crystal	symmetry	case	theory	remark	result	experiment
Cu2Pd	I4/mmm, No. 139	-	DFT-PBEsol	-	V/N 12.4 Å³/atom	-
Nb2Ti2CN3	P4mm, No. 99	-	HSEsol	-	calculated Eg 0.00 eV	-
TiHf3CN3	P4mm, No. 99	-	PBEsol+DMFT	-	maximum PM-phase persistent d-shell moment 0.123 Bohr magnetons; maximum instantaneous local moment of a d shell 1.453 Bohr magnetons; quasi-particle mass in units of the bare band mass 1.089	-
Zn4GaSn	Pmmm	-	DFT-PBEsol	-	V/N 17.0 Å³/atom	-
ordered Zr2BSn0.5Ge0.5	P-6m2, No. 187	lattice fixed to that of Nb4B2SnGe	SCAN	-	density of states within about 0.2 eV of the Fermi energy 0.391 states/eV per atom	-
Ag5Pt	P-62m, No. 189	-	DFT-PBEsol	-	lowest zone-center optical phonon frequency (negative if imaginary) 70.67 1/cm; e-ph resistivity at room temperature (I ∥ ab) 2.594 micro-ohm cm; phonon-limited resistivity along the c axis at room temperature 2.980 micro-ohm cm; electron-phonon coupling strength λ 0.116; average distance an electron travels between collisions at room temperature 40.18 nm	-
stishovite (SiO2)	P42/mnm	-2% uniaxial strain along [100]	mBEEF	-	calculated minimum direct energy gap 6.725 eV	unstrained SiO2 (P42/mnm): optical gap 8.75 eV (single crystal, 290 K, optical absorption threshold)
IrLa2Ca	R3m, No. 160	P = 2 GPa	r2SCAN+SOC	-	V/N 35.0 Å³/atom	-
CuMo	Pmma, No. 51	-	r2SCAN+rVV10	doubtful: it includes the strain energy of another functional's geometry	E_form 0.26 eV per atom	-
NaMg2InSe3S	Cm	-	DFT-PBEsol	-	E_form -1.01 eV per atom	-
GeF4	I-43m, No. 217	P = 4 GPa	rVV10	-	V/N 13.2 Å³/atom	GeF4 (I-43m) at ambient pressure: volume 16.50 Å³/atom (diffraction)
ordered Mg0.5Cd0.5SiAs2	I-4, No. 82	-	PET-OMAD-S (machine-learned potential)	-	V/N 23.5 Å³/atom	-
PbSn3Si	R3m, No. 160	-	SevenNet-l3i5 (machine-learned potential)	-	lowest zone-center optical phonon frequency (negative if imaginary) 15.51 1/cm	-
Ga4IrPdLa2	Amm2, No. 38	-	DFT-HSE06	-	density of states within about 0.2 eV of the Fermi energy 0.457 states/eV per atom; Hill shear modulus 31.85 GPa; VRH Young's modulus 85.10 GPa; VRH Poisson's ratio 0.336; polycrystalline P-wave velocity 3.865 km/s; transverse elastic wave velocity in the polycrystal 1.922 km/s	-
ordered In0.5Ga0.5Sb	P3m1, No. 156	-	PET-OMAD-S (machine-learned potential)	-	Hill shear modulus 20.93 GPa; VRH Young's modulus 54.16 GPa; elastic constant C11 70.89 GPa; elastic constant C12 31.72 GPa; elastic constant C13 24.80 GPa; elastic constant C33 89.85 GPa	-
W2TaB6	R-3m, No. 166	-	DFT-PBEsol	doubtful: the cell and its end members may not have kept one structure	ΔH_mix relative to TaB2 (P6/mmm) and WB2 (P6/mmm) -12.69 meV atom⁻¹	-
ZrRb2ClI3Br2	Cm, No. 8	uniaxial [001] strain of +3%, laterally clamped	r2SCAN+D3(BJ)	-	mean electronic dielectric constant ε∞ 3.355; directionally averaged long-wavelength refractive index 1.832	-
ordered TaVGe0.5Si0.5	P4mm, No. 99	-	DFT-HSE06	-	lowest zone-center optical phonon frequency (negative if imaginary) 97.29 1/cm	-
Cs3RbSr2Ca2As4	Fmm2	-	DFT-PBEsol	-	K0 21 GPa	-
MgZnSe2	R-3m	-	DFT-HSE06	without LO-TO splitting	highest optical phonon frequency at Γ 274 1/cm	-
ordered NbTaSi0.25Ge0.75	Amm2, No. 38	-	MACE-MPA-0 (machine-learned potential)	-	lowest zone-center optical phonon frequency (negative if imaginary) -43.16 1/cm	-
TlGaMgSe2Te2	C2, No. 5	-	DFT-r2SCAN	-	lowest zone-center optical phonon frequency (negative if imaginary) 50.73 1/cm	-
LaBa3	P-6m2, No. 187	-	DFT-HSE06	-	K0 11 GPa	-
Sn3TaS5Se3	Pm, No. 6	-	r2SCAN+rVV10	-	E_form -0.66 eV per atom	-